Computed values

TASK gives tetragonal TlLi2AsS4 (space group I-42m) (+1.5% equibiaxial strain in (100)) a median photon energy hν for optical transitions of 7.081 eV.
r²SCAN+rVV10 predicts that monoclinic Re2HfS3Se2Te (space group Cm) (-0.8% equibiaxial strain in (001)) has a mh* (harmonic average over directions) of 1.499 mₑ, a strain energy of 1.767 meV atom⁻¹ and an average of the two in-plane principal stresses (tension taken as positive) of -1.654 GPa.
r²SCAN+rVV10 predicts that WSn2S3Te2Se (space group Cm) has a DOS near EF (about ±0.2 eV) of 0.515 states/eV per atom.
GGA-PBEsol gives cubic HgTa3 (space group Pm-3n) (remark: without LO-TO splitting) a top zone-centre optical mode of 206 cm^-1.
HSE12 predicts that tetragonal In2O2Te (space group I4/mmm) has a DOS near EF (about ±0.2 eV) of 0.137 states/eV per atom.
GGA-PBEsol gives tetragonal Pd4MnSc5 (space group P4/mmm) (ferromagnetically ordered) a V/N of 17 Å³/atom.
r²SCAN gives monoclinic CuIn4O7 (space group C2/m) (under an applied pressure of 16 GPa) a DOS near EF (about ±0.4 eV) of 0.060 states/eV per atom.
GW (G0W0@HSE06) predicts that tetragonal PbLi2GeSe4 (space group I-42m) has a calculated E_gap of 2.3 eV.
SevenNet-0 (machine-learned potential) gives cubic AgRh2Ge (space group Fm-3m) a V/N of 15 Å³/atom.
GAM gives Ti2Co3Al3 (space group P4mm) a formation energy of -0.3 eV per atom.
As measured, C18H10Cl2O2S2 (P21/c) has a volume of 11.04 Å³/atom (130 K, diffraction). HSE06+D3 gives monoclinic C18H10Cl2O2S2 (space group P2_1/c) a V/N of 11 Å³/atom.
GGA-PBEsol predicts that W2MoSi5C8 (space group R3m) has a formation energy of 0.2 eV per atom.